Experimentally, PbTe (Fm-3m) at ambient pressure has a volume of 33.60 Å³/atom (diffraction). Within PBEsol, rock-salt lead monotelluride (at 1 GPa) is found to have a volume of 33 Å3/atom.
In experiments on unstrained SnSe2 (P-3m1), the smallest direct gap is 1.62 eV (optical measurement). 1T-SnSe2 in P-3m1 (+0.5% uniaxial strain along [11-20]) was studied in PBE+D3, where its calculated min. direct gap equals 0.659 eV.
hcp yttrium was studied in r2SCAN (remark: without LO-TO splitting), where its maximum zone-center phonon frequency (no LO-TO splitting) equals 159 1/cm.
Within HSE06, InScAl2N4 in P3m1 is found to have a calculated min. direct gap of 2.717 eV.